{"formula": "Y₅CoHg₄", "sg": "P4/mmm", "case": "under 1 GPa pressure", "xc": "HSE03", "total magnetic moment per atom [Bohr magnetons per atom]": 0.1}
{"formula": "CrAl", "sg": "Fd-3m", "case": "under biaxial strain of +3% in the (110) plane, other dimensions fixed", "xc": "DFT (r2SCAN)", "total magnetic moment per atom [Bohr magnetons per atom]": 0.0}
{"formula": "Rb₂FeO₄ (rubidium ferrate)", "sg": "Cmcm", "case": "FM state", "xc": "DFT (PBEsol)", "a-axis length [Å]": 6.193, "b [Å]": 10.46, "lattice constant c [Å]": 8.442, "mass per unit volume [g/cc]": 3.532, "nearest-neighbor distance averaged over all atoms [Å]": 1.995}
{"formula": "InAl3N2Sb2", "sg": "Cmm2", "xc": "DFT (PBEsol)", "DOS within ~0.2 eV of EF [states/eV per atom]": 0.277}
{"formula": "Cs₂CoF₆ (cesium hexafluorocobaltate(IV))", "sg": "Fm-3m", "xc": "DFT (PBEsol)", "remark": "doubtful", "ΔHf [eV per atom]": -2.3}
{"formula": "Ca₂SbI", "sg": "P3m1", "case": "in the unit cell of Ca₂BiI", "xc": "GW (G₀W₀@PBE)", "computed lowest direct bandgap [eV]": 2.748}
{"formula": "Pb₂Y₂ZnW₂O₁₂", "sg": "R-3", "case": "(0001)-plane biaxial strain: +1%", "xc": "TASK", "remark": "doubtful", "effective mass of electrons [mₑ]": 2.37}
{"formula": "Cs₂CdTiO₄", "sg": "I-4", "xc": "DFT (PBEsol)", "ΔHf [eV per atom]": -2.1}
{"formula": "SrAuBi", "sg": "R3m", "xc": "DFT (PBEsol)", "ΔHf [eV per atom]": -0.7}
{"formula": "Ca₂Ga₂O₅", "sg": "Ima2", "case": "+2.4% [010] uniaxial strain", "xc": "DFT (r2SCAN)", "50th-percentile optical transition energy [eV]": 9.559, "strain energy per atom [meV per atom]": 3.674, "σ (uniaxial, tension positive) [GPa]": 4.192}
{"formula": "BaPb₅", "sg": "P6/mmm", "xc": "WC", "DOS within ~0.2 eV of EF [states/eV per atom]": 0.481}
{"formula": "WSe₂ (tungsten diselenide)", "sg": "P-6m2", "case": "(0001)-plane biaxial strain: +3%", "xc": "r2SCAN+D3(BJ)", "effective mass of electrons [mₑ]": 0.44}
{"formula": "NbMoCr3C2", "sg": "Cm", "case": "-2% uniaxial strain along [001]", "xc": "DFT (r2SCAN)", "strain energy per atom [meV per atom]": 2.277, "σ (uniaxial, tension positive) [GPa]": -3.038}
{"formula": "MnAu₂Sn", "sg": "Fm-3m", "case": "+1.5% [111] uniaxial strain", "xc": "MS1", "DOS within ~0.2 eV of EF [states/eV per atom]": 0.256, "avg. Fermi velocity vF [10⁵ m/s]": 9.459, "near-EF spin polarization [%]": -32.83, "maximum local spin moment [Bohr magnetons]": 4.165}
{"formula": "CaTaNO2", "sg": "P4mm", "xc": "WC", "remark": "doubtful", "directionally averaged hole effective mass (harmonic mean) [mₑ]": 0.573}
{"formula": "TaCrAl₆", "sg": "P4/mmm", "xc": "DFT (LDA)", "total magnetic moment per atom [Bohr magnetons per atom]": 0.1}
{"formula": "Y₃PdZn₂", "sg": "P4/mmm", "xc": "PET-OMat-S (machine-learned potential)", "average volume per atom [Å3/atom]": 22}
{"formula": "Zn5CuSiO8", "sg": "Immm", "xc": "TM", "maximum local spin moment [Bohr magnetons]": 0.598}
{"formula": "SrCu₄Ge₃", "sg": "P4/mmm", "case": "in the unit cell of SrAg₄Ge₃", "xc": "PBEsol+D3(BJ)", "DOS within ~0.2 eV of EF [states/eV per atom]": 0.470}
{"formula": "delafossite CuInO2", "sg": "R-3m", "case": "-1.5% uniaxial strain along [1-100]", "xc": "SevenNet-l3i5+D3(BJ) (machine-learned potential)", "average volume per atom [Å3/atom]": 14, "experiment": "unstrained CuInO2 (R-3m): volume = 13.60 Å³/atom (diffraction)"}
{"formula": "ordered ZnS₀.₆Se₀.₄", "sg": "R3m", "case": "-0.75% [0001] uniaxial strain", "xc": "DFT (r2SCAN)", "directionally averaged hole effective mass (harmonic mean) [mₑ]": 0.420, "strain energy per atom [meV per atom]": 0.476, "σ (uniaxial, tension positive) [GPa]": -0.877}
{"formula": "Y₂AuIr", "sg": "Fm-3m", "xc": "DFT (r2SCAN)", "bulk modulus B [GPa]": 116}
{"formula": "WCr₁₀", "sg": "C2/m", "case": "under biaxial strain of +1% in the (010) plane, other dimensions fixed", "xc": "hybrid DFT (HSE06)", "computed bandgap [eV]": 0.0}
{"formula": "Hf₃Zr₂WN₆", "sg": "P3m1", "xc": "DFT (r2SCAN)", "bulk modulus B [GPa]": 279}
{"formula": "Cu₂RhBr₆", "sg": "R-3", "case": "in the unit cell of Cu₂RhCl₆", "xc": "rVV10", "nearest-neighbor distance averaged over all atoms [Å]": 2.517, "average of the 2 shortest interatomic distances from the Br site [Å]": 2.536}
{"formula": "HfPtSe₄", "sg": "P1", "xc": "DFT (LDA)", "directionally averaged hole effective mass (harmonic mean) [mₑ]": 0.598}
{"formula": "C₂₀H₁₈", "sg": "C2", "case": "under biaxial strain of +3.6% in the (001) plane, other dimensions fixed", "xc": "HSE06+D3", "nearest-neighbor distance averaged over all atoms [Å]": 1.117, "minimum first-shell coordination distance d_min of C [Å]": 1.083, "maximum distance from C to its first-shell neighbors [Å]": 1.508}
{"formula": "Sc5Ge3", "sg": "P63/mcm", "xc": "DFT (PBEsol)", "DOS within ~0.4 eV of EF [states/eV per atom]": 0.671}
{"formula": "C₁₈H₁₂N₂O₂", "sg": "C2", "case": "under 4 GPa pressure", "xc": "r2SCAN+D3(BJ)", "remark": "without LO-TO splitting", "maximum zone-center phonon frequency (no LO-TO splitting) [cm-1]": 3288}
{"formula": "Cd₂GeO₄ (cadmium orthogermanate)", "sg": "I4/mmm", "xc": "DFT (PBEsol)", "remark": "doubtful: two programs disagree under PBEsol", "strong-absorption onset (α = 10 μm⁻¹) [eV]": 2.657}
{"formula": "C₂₄H₂₀Si", "sg": "P-42₁c", "case": "(110)-plane biaxial strain: +1%", "xc": "r2SCAN50", "computed bandgap [eV]": 7.6}
{"formula": "Ti2Al2C3", "sg": "C2/m", "case": "+6.75% shear strain between [001] and [010]", "xc": "DFT (PBEsol)", "DOS within ~0.2 eV of EF [states/eV per atom]": 0.351, "strain energy per atom [meV per atom]": 15.38, "shear component of the stress tensor [GPa]": 6.499}